Computed values

Crystal; Space group; Case; observed; Theory; Remark; Result
hexagonal RbFeO2 (rubidium ferrite); No. 182; -; RbFeO2 (Pbca): volume = 16.86 Å³/atom (298 K, diffraction); r2SCAN+U; -; volume 17 Å^3/atom
B3AsP2; Imm2; -; -; diffusion Monte Carlo on cohesion (with LDA's fixed nodes, against r2SCAN+rVV10); -; change in cohesive energy on going from DFT to diffusion QMC -0.19 eV atom⁻¹
rhombohedral SrGaSn5; No. 166; -; -; DFT-r2SCAN; -; "D_calc 5.42 g/cc; energy relative to the most stable decomposition products 61 meV per atom; cohesive energy of the solid 3.21 eV atom⁻¹; electronic density of states at the Fermi level N(EF) 0.15 per eV per atom"
orthorhombic NiSc2O4; No. 62; -; -; r2SCAN+U; -; formation energy from the elements -3.0 eV atom⁻¹
monoclinic Zr4PtSi4 (114) surface; No. 12; -; -; DFT-r2SCAN; -; surface energy 1.7 J/m2
GaNbO2; P21/m; -; -; DFT-r2SCAN; -; "D_calc 5.44 g/cc; energy relative to the most stable decomposition products 115 meV per atom; cohesive energy of the solid 5.72 eV atom⁻¹; electronic density of states at the Fermi level N(EF) 0.15 per eV per atom"
monoclinic CaPt3P2F2; No. 12; -; -; DFT-r2SCAN; -; volume 16 Å^3/atom
tetragonal MnCo2As; No. 129; -; -; DFT-r2SCAN; -; total magnetic moment per atom 0.6 μB/atom
rhombohedral Li3AlF6 (lithium aluminum hexafluoride); No. 146; -; -; r2SCAN0; -; total magnetic moment per atom 0.0 μB/atom
SbO2; P-6m2; (10-11) surface; -; DFT-r2SCAN; perhaps lowered by a distortion; surface energy 0.4 J/m2
Bi2FeO5; P1; -; -; r2SCAN+U+rVV10; -; volume 13 Å^3/atom
orthorhombic YMn2CmO3Te2; No. 21; -; -; r2SCANh; -; calculated electronic band gap 1.9 eV
orthorhombic Co4Rh5Pt; No. 38; -; -; DFT-r2SCAN; -; bulk elastic modulus 229 GPa
MgSc2ZrO6; R3; -; -; DFT-HSE06; -; calculated smallest direct band-gap energy Eg,dir 6.22 eV
Fe7V3O16; Cm; -; -; r2SCAN+U; -; volume 11 Å^3/atom
hexagonal CrHf3N5; No. 187; -; -; DFT-r2SCAN; -; formation energy from the elements -1.3 eV atom⁻¹
cubic LiMn2O4 (lithium manganese(III,IV) oxide); No. 198; -; LiMn2O4 (cubic spinel, Fd-3m): bulk modulus = 119 GPa (powder, 300 K, high-pressure synchrotron XRD); r2SCAN+U; -; bulk elastic modulus 133 GPa
monoclinic LiAlV2O4; No. 10; -; -; r2SCAN+U; -; "rigidity modulus 126 GPa; Young's modulus E 305 GPa"
MgCu2Ag; P3; -; -; DFT-r2SCAN; -; volume 15 Å^3/atom
tetragonal W5Ge3; No. 140; -; -; DFT-r2SCAN; -; formation energy from the elements 0.2 eV atom⁻¹
trigonal Mg3Be2SiON4; No. 156; -; -; DFT-r2SCAN; -; bulk elastic modulus 209 GPa
triclinic LaTaCuSi; No. 2; -; -; DFT-r2SCAN; -; formation energy from the elements -0.4 eV atom⁻¹
(NO2)Zr6(SO4)5F15; P1; -; -; DFT-r2SCAN; -; calculated electronic band gap 2.0 eV
monoclinic Tc4Os3Al; No. 10; -; -; DFT-r2SCAN; -; "D_calc 14.61 g/cc; energy relative to the most stable decomposition products 55 meV per atom; cohesive energy of the solid 6.80 eV atom⁻¹; electronic density of states at the Fermi level N(EF) 0.60 per eV per atom"